compound	symmetry	system	observed	method	remark	result
ordered scheelite-type Bi3FeMo2O12	-	-	-	HSE06	of the electrons alone, at long wavelengths	optical index n 2.22; birefringence 0.0987
chalcocyanite (CuSO4)	-	-	-	LAK	in its own antiferromagnetic order	total magnetic moment per atom 0.00 μ_B/atom
NaClO3	P213, No. 198	-	bulk modulus 25.58 GPa (cubic, 298 K, adiabatic, from single-crystal constants, ultrasonic pulse)	BLYP	-	compression modulus 22 GPa
cryolite (Na3AlF6)	-	-	formation enthalpy -3309.5 kJ/mol (cryolite, 298 K)	HSE06	-	formation energy per atom -3.26 eV/atom
LiF	Fm-3m, No. 225	-	Debye temperature 736 K (calorimetric)	r²SCANh	-	Debye temperature T_D 768 K
InPS4	I-4, No. 82	-	-	vdW-DF3-opt2	-	formation energy per atom -0.39 eV/atom
rock-salt CaTe	Fm-3m	on the r2SCAN+rVV10 structure	-	QSGW with the vertex	-	computed lowest direct bandgap 4.07 eV
perovskite GdScO3	-	-	-	PBE0	-	formation energy per atom -3.66 eV/atom
RbH2PO4	I-42d	-	a = 7.608, c = 7.296 Å (298 K)	PBE+D3	-	a 7.579 Å; lattice constant c 7.289 Å
tolbachite (CuCl2)	C2/m, No. 12	-	volume 21.92 Å³/atom (diffraction)	r²SCANh	-	mean atomic volume 22.9 Å^3/atom
Pb2MnO4	P-421c, No. 114	-	-	r²SCAN	-	formation energy per atom -1.62 eV/atom
InSb2S4Cl	C2/m	-	volume 24.32 Å³/atom (293 K, diffraction)	rev-vdW-DF2	-	mean atomic volume 24.4 Å^3/atom
CaAlSiN3	Cc, No. 9	structure from r2SCAN relaxation	CaAlSiN3 (Cmc21): optical gap 5.3 eV (powder, absorption edge, approximate, diffuse reflection)	CAM-B3LYP	-	computed lowest direct bandgap 7.88 eV
Rb4Ge(P2Se6)2	Pca21, No. 29	-	volume 30.18 Å³/atom (293 K, diffraction)	vdW-DF2	-	mean atomic volume 33.2 Å^3/atom
Tl-2212 (Tl2Ba2CaCu2O8)	-	-	-	BEEF-vdW	-	m_spin(Cu) 0.00 μB
PrB6	Pm-3m, No. 221	-	-	rVV10	-	formation energy per atom -0.48 eV/atom
C15 ZrMo2	Fd-3m	-	-	r²SCAN+D4	-	elastic modulus C33 269 GPa; elastic modulus C44 67.4 GPa; elastic modulus C66 67.4 GPa
LiYF4	I41/a	-	-	HSEsol	-	formation energy per atom -3.97 eV/atom
Cs	Fm-3m, No. 225	-	Cs (Im-3m): volume 110.45 Å³/atom (5 K, diffraction)	revTPSS	-	mean atomic volume 120.1 Å^3/atom
B1 RbF	-	-	zone-centre TO phonon 156 cm⁻¹ (infrared reflectivity oscillator fit)	r²SCAN0	-	zone-center transverse-optic mode frequency ω_TO 160 1/cm
LuCo3	R-3m, No. 166	-	-	BEEF-vdW	-	m_spin(Lu) 0.20 μB; m_spin(Co) 1.61 μB
Tl2Hg3Se4	C2/c, No. 15	r2SCAN+rVV10 optimized structure	optical gap 1.57 eV (at an unstated temperature)	HSE06	-	computed band gap 1.77 eV
NaCl-type TbN	-	-	-	revTPSS	-	orientation-averaged shear modulus G 126 GPa; effective isotropic Young modulus Y 301 GPa; isotropic Poisson ratio ν 0.197; elastic modulus C11 350 GPa; elastic modulus C12 73.4 GPa; elastic modulus C13 73.4 GPa
Cr2GaC	P63/mmc	-	-	optB88-vdW	-	formation energy per atom -0.14 eV/atom
hedenbergite (CaFeSi2O6)	-	-	a = 9.845, b = 9.029, c = 5.245 Å (single crystal, 298 K, single-crystal X-ray diffraction, on the paper's own axes)	vdW-DF3-opt2	-	a 9.949 Å; b-axis length 8.848 Å; lattice constant c 5.190 Å; ∠(a, c) 103.50 deg
CePO4	P21/c, No. 14	-	formation enthalpy -1939 kJ/mol, or -3.349 eV/atom (monoclinic)	PBEsol	-	formation energy per atom -2.97 eV/atom
filled skutterudite CeRu4P12	-	-	-	PBE+D3	-	formation energy per atom -0.78 eV/atom
Os2Si3	Pbcn, No. 60	-	formation enthalpy -49.5 kcal/mol (298 K)	r²SCAN+D3	-	formation energy per atom -0.48 eV/atom
Pb2V2O5(SeO3)2	P-1, No. 2	-	volume 14.04 Å³/atom (293 K, diffraction)	BEEF-vdW	-	mean atomic volume 15.2 Å^3/atom
kosmochlor (NaCrSi2O6)	-	-	volume 10.46 Å³/atom (diffraction)	vdW-DF2	-	mean atomic volume 11.1 Å^3/atom
gamma′-Ni3Al	Pm-3m	-	shear modulus 77.8 GPa (L1_2), Young's modulus 201 GPa (γ', polycrystalline average), Poisson's ratio 0.3 (L1_2), C11 223 GPa (L1_2, single crystal, 298 K), C12 148.6 GPa (cubic, single crystal)	rev-vdW-DF2	-	orientation-averaged shear modulus G 89.3 GPa; effective isotropic Young modulus Y 232 GPa; isotropic Poisson ratio ν 0.297; elastic modulus C11 256 GPa; elastic modulus C12 157 GPa; elastic modulus C13 157 GPa
fergusonite SmNbO4	-	-	static permittivity 17.3 (polycrystal, 95.6% dense, Hakki-Coleman microwave resonator)	HSE06+D3	-	total (electronic + ionic) dielectric constant 19.2